Q: What does GGA-PBEsol give for Ba4As2BrI (R-3m, #166)?
A: The theoretical bandgap energy is 1.05 eV.

Q: What does HISS give for GdSc5TeO12 (P1)?
A: The theoretical bandgap energy is 6.47 eV.

Task: estimate the PBEsol+SOC result for CsOsF6 (R-3).
Answer: theoretical bandgap energy 0.91 eV

Task: estimate the M06-2X result for HgCd5Se4Te2 (P3m1, #156) (uniaxial [11-20] strain of +4.5%).
Answer: theoretical bandgap energy 2.86 eV

Q: What does DD-r²SCANH give for PdTeO3 (P2_1/m, #11) (under biaxial strain of +1% in the (001) plane)?
A: The theoretical bandgap energy is 2.42 eV.

Task: estimate the revTPSS result for LaIrAs (I41md) (-1% biaxial strain in the (100) plane).
Answer: theoretical bandgap energy 0.00 eV
In the lab, unstrained LaIrAs (I41md) shows a band gap of 0 eV (a metal, no gap).

Task: estimate the GGA-PBEsol result for Zn2MgPbSe2Te2 (Cm, #8).
Answer: theoretical bandgap energy 1.04 eV

Q: What does SCAN+rVV10 give for Gd2AsO2 (I4/mmm, #139)?
A: The theoretical bandgap energy is 0.00 eV.

Task: estimate the GGA-PBEsol result for Zn3HgSe2Te2 (R3m, #160) (uniaxial [1-100] strain of +1%).
Answer: theoretical bandgap energy 0.00 eV

Task: estimate the HISS result for YKS2 (P-3m1, #164).
Answer: theoretical bandgap energy 3.91 eV
Experimentally, YKS2 (R-3m) has an optical gap of 4.01 eV (at room temperature, from photoluminescence excitation spectra, on an Eu-doped single crystal).

Q: What does HISS give for Cu2Ge (Fm-3m, #225)?
A: The theoretical bandgap energy is 0.00 eV.

Q: What does r²SCAN give for LiIBr2 (P6_3/mmc, #194) (uniaxial [1-100] strain of -1%)?
A: The theoretical bandgap energy is 0.94 eV.

Q: What does CAM-B3LYP give for AuTlBr4 (C2/m) (-2.25% biaxial strain in the (010) plane)?
A: The theoretical bandgap energy is 3.87 eV.

Q: What does SCAN0 give for SnPbBaO4 (Cmcm, #63)?
A: The theoretical bandgap energy is 4.78 eV.

Task: estimate the GGA-PBEsol result for GaAg2BSSe3 (P1, #1) (biaxially strained by +2% in the (001) plane, cell otherwise fixed).
Answer: theoretical bandgap energy 0.89 eV

Q: What does LDA give for BaCrF6 (R-3m) (at 4 GPa)?
A: The theoretical bandgap energy is 0.00 eV.